Calculated properties

HSE06+D3 run on CoSe₂Cl₂ [P2/m, monoclinic] finished: E_f = -0.50 eV/atom
r2SCAN+rVV10 run on K₃BeF₅ [I4/mcm, tetragonal] finished: mass per unit volume = 2.80 g cm⁻³, E_hull (compound itself excluded from the hull) = -6 meV per atom, cohesion energy = 4.51 eV/atom
HSE06 run on CsPb₂ClF₄ [R3̄m, rhombohedral] finished: calculated direct band gap = 4.59 eV
r2SCAN+rVV10 run on Cs₂LiLaI₆ [P3̄m1, trigonal] finished: E_f = -1.70 eV/atom
Boltzmann equation in PET-MAD, on a structure that the potential relaxed and DFT didn't run on LiBa₂ReO₆ [Fm3̄m, cubic], temperature: 300 finished: κC/(κP + κC) at 300 K (phonon BTE, ML potential) = 9 %, relative contribution of four-phonon processes to the scattering of heat-carrying modes at 300 K, from the Boltzmann transport equation with a machine-learned potential = 10 %, phonon MFP at 50% of cumulative κL at 300 K from the Boltzmann transport equation with an MLIP = 17.7 nm
r2SCAN+D4 run on GeBrF [P21/c] finished: mass per unit volume = 3.98 g cm⁻³
r²SCAN run on Ba₃GeTeS₄ [R3m, rhombohedral] finished: magnetic moment per atom = 0.00 μB/atom
r²SCAN run on ReAuP₄ [C2/m, monoclinic] finished: mass per unit volume = 7.91 g cm⁻³, E_hull (compound itself excluded from the hull) = 191 meV per atom, cohesion energy = 4.23 eV/atom, density of states at the Fermi level = 0.33 per eV per atom
r²SCAN run on cubic double perovskite Ba₂ScTaO₆, temperature: 300 finished: lattice thermal conductivity along the most conductive direction at 300 K (BTE, r2SCAN) = 7.82 W/m-K, isotope-pure κph at T = 300 K, averaged over directions (BTE, r2SCAN) = 7.85 W/m-K, four-phonon scattering fraction for heat-carrying modes at 300 K from the Boltzmann transport equation with r2SCAN = 8 %, MFP below which phonons contribute 50% of κ_lat at 300 K (r²SCAN, BTE) = 23.3 nm, phononic thermal conductivity κph parallel to the crystallographic a axis at 300 K from the BTE at the r2SCAN level = 7.82 W/m-K, lattice contribution to the thermal conductivity along b at 300 K (Boltzmann transport, r2SCAN meta-GGA) = 7.82 W/m-K
a fit to the RPA's screening (on r2SCAN's bands) run on Zn(SeCN)2 [I-4] finished: inverse screening length μ = 1.19 Å⁻¹
HSE06 run on BaTeO₃ [P2₁/m, monoclinic] finished: calculated Eg = 3.88 eV [measured: band gap 3.7 eV (powder, diffuse reflectance)]
r²SCAN run on ThPaC₂ [R3̄m, rhombohedral] finished: average volume per atom = 17.8 Å^3/atom
r²SCAN run on Na₅As₂H [I4₁md, tetragonal] finished: mass per unit volume = 2.51 g cm⁻³, E_hull (compound itself excluded from the hull) = 26 meV per atom, cohesion energy = 2.15 eV/atom
r²SCAN run on LaNiAsN [P4/nmm, tetragonal] finished: mass per unit volume = 7.46 g cm⁻³, cohesion energy = 5.08 eV/atom, density of states at the Fermi level = 0.332 per eV per atom
r²SCAN run on MgAl₂Ge₂O₈ [Cmce, orthorhombic] finished: magnetic moment per atom = 0.00 μB/atom
r²SCAN run on KBa4Nb3S12 [P1] finished: modulus of rigidity = 9 GPa, Young's modulus of elasticity = 23 GPa
r2SCAN, of the electrons alone, at long wavelengths run on LiSrAlH₆ [F4̄3m, cubic] finished: index of refraction = 1.894, birefringence magnitude = 0.000
r2SCAN+rVV10 run on ScTaS₄ [P2, monoclinic] finished: average volume per atom = 21.3 Å^3/atom
r²SCAN run on InTaN₂ [I4̄2d, tetragonal] finished: mass per unit volume = 7.23 g cm⁻³, E_hull (compound itself excluded from the hull) = 306 meV per atom, cohesion energy = 5.54 eV/atom
r2SCAN+rVV10 run on I-Cu₂WSe₄ finished: electron DOS mass = 2.29 mₑ, electron effective mass in the lightest direction = 1.35 mₑ, maximum directional electron effective mass = 3.25 mₑ, splitting between the lowest and next conduction bands at the conduction band minimum = 0.05 eV, hole density-of-states effective mass = 2.13 mₑ, minimum eigenvalue of the hole effective-mass tensor = 0.81 mₑ
r2SCAN+rVV10 run on HfNbB₃ [Cmcm, orthorhombic] finished: magnetic moment per atom = 0.00 μB/atom
PBEsol run on ZrAu₂Cd [Fm3̄m, cubic] finished: electron-phonon-coupling-weighted log-average phonon energy = 6.6 meV, London penetration depth λL in the clean limit = 47 nm, intrinsic coherence length ξ0 = 1260 nm, λ × mean-squared phonon energy = 50 meV²
r2SCAN+rVV10 run on ZrNI [R3̄m, rhombohedral] finished: r2SCAN BTE coherent share of κ_lat at 300 K = 1 %, mean relative phonon linewidth at 300 K (dispersion-corrected r2SCAN) = 1.3 %, MFP below which phonons contribute 50% of κ_lat at 300 K (r²SCAN, BTE) = 70.7 nm, four-phonon scattering fraction for heat-carrying modes at 300 K from the Boltzmann transport equation with r2SCAN = 5 %
r²SCAN run on RbKPb₂O₃ [R32, rhombohedral] finished: E_f = -1.38 eV/atom